- hexagonal Sc1 Zn2 [#194]: r²SCAN frequency-pressure slope of the highest phonon mode 5.2 cm-1/GPa, mode gamma of the highest-energy phonon 1.87, lowest Grüneisen parameter among modes from 50 cm-1 upward 1.31, bulk modulus of elasticity 92 GPa
- alpha-Y2Si2O7 [#2]: r²SCAN frequency-pressure slope of the highest phonon mode 3.9 cm-1/GPa, mode gamma of the highest-energy phonon 0.51, lowest Grüneisen parameter among modes from 50 cm-1 upward -3.2, bulk modulus of elasticity 135 GPa [measured: Y2Si2O7 (γ, P21/c): bulk modulus = 112 GPa (ceramic)]
- sulfoapatite Ba10(PO4)6S: r²SCAN frequency-pressure slope of the highest phonon mode 6.6 cm-1/GPa, mode gamma of the highest-energy phonon 0.40, lowest Grüneisen parameter among modes from 50 cm-1 upward 0.1, bulk modulus of elasticity 66 GPa
- alpha-V2C: r²SCAN frequency-pressure slope of the highest phonon mode 3.7 cm-1/GPa, mode gamma of the highest-energy phonon 1.31, lowest Grüneisen parameter among modes from 50 cm-1 upward 0.53, bulk modulus of elasticity 259 GPa
- Sc3AsSe2 [Immm]: r²SCAN frequency-pressure slope of the highest phonon mode 4.1 cm-1/GPa, mode gamma of the highest-energy phonon 1.33, lowest Grüneisen parameter among modes from 50 cm-1 upward 0.0, bulk modulus of elasticity 86 GPa
- Ti2GeC MAX phase: r²SCAN frequency-pressure slope of the highest phonon mode 4.2 cm-1/GPa, mode gamma of the highest-energy phonon 1.10, lowest Grüneisen parameter among modes from 50 cm-1 upward 0.98, bulk modulus of elasticity 166 GPa [measured: bulk modulus = 211 GPa (MAX phase)]
- wurtz-stannite Ag2CdSiS4: r²SCAN frequency-pressure slope of the highest phonon mode 8.0 cm-1/GPa, mode gamma of the highest-energy phonon 0.93, lowest Grüneisen parameter among modes from 50 cm-1 upward 0.2, bulk modulus of elasticity 60 GPa
- monoclinic Nb2 Se1 [#12]: r²SCAN frequency-pressure slope of the highest phonon mode 2.6 cm-1/GPa, mode gamma of the highest-energy phonon 1.31, lowest Grüneisen parameter among modes from 50 cm-1 upward 0.3, bulk modulus of elasticity 128 GPa
- orthorhombic O3 Pr1 Sc1 [#62]: r²SCAN frequency-pressure slope of the highest phonon mode 5.9 cm-1/GPa, mode gamma of the highest-energy phonon 1.51, lowest Grüneisen parameter among modes from 50 cm-1 upward 0.5, bulk modulus of elasticity 172 GPa
- Lu2Ru2O7 [Fd-3m]: r²SCAN frequency-pressure slope of the highest phonon mode 4.8 cm-1/GPa, mode gamma of the highest-energy phonon 1.43, lowest Grüneisen parameter among modes from 50 cm-1 upward 0.45, bulk modulus of elasticity 216 GPa
- tetragonal O12 Pb4 Ti1 Zr3 [#107]: r²SCAN frequency-pressure slope of the highest phonon mode 3.2 cm-1/GPa, mode gamma of the highest-energy phonon 0.43, bulk modulus of elasticity 113 GPa
- rhombohedral Ag1 Cr1 Se2 [#160]: r²SCAN frequency-pressure slope of the highest phonon mode 4.7 cm-1/GPa, mode gamma of the highest-energy phonon 1.15, lowest Grüneisen parameter among modes from 50 cm-1 upward 1.15, bulk modulus of elasticity 69 GPa [measured: bulk modulus = 57.8 GPa (roughly, at room temperature, from ultrasonic speeds of sound)]
- orthorhombic Fe2 Na3 S4 [#62]: r²SCAN frequency-pressure slope of the highest phonon mode 8.3 cm-1/GPa, mode gamma of the highest-energy phonon 0.58, lowest Grüneisen parameter among modes from 50 cm-1 upward -0.2, bulk modulus of elasticity 27 GPa
- triclinic Ca1 P3 [#2]: r²SCAN frequency-pressure slope of the highest phonon mode 4.4 cm-1/GPa, mode gamma of the highest-energy phonon 0.51, lowest Grüneisen parameter among modes from 50 cm-1 upward -0.5, bulk modulus of elasticity 54 GPa
- MgCuP [Pnma]: r²SCAN frequency-pressure slope of the highest phonon mode 4.7 cm-1/GPa, mode gamma of the highest-energy phonon 1.40, lowest Grüneisen parameter among modes from 50 cm-1 upward 1.09, bulk modulus of elasticity 101 GPa
- B2 HfPt: r²SCAN frequency-pressure slope of the highest phonon mode 2.2 cm-1/GPa, mode gamma of the highest-energy phonon 4.10, lowest Grüneisen parameter among modes from 50 cm-1 upward 4.1, bulk modulus of elasticity 192 GPa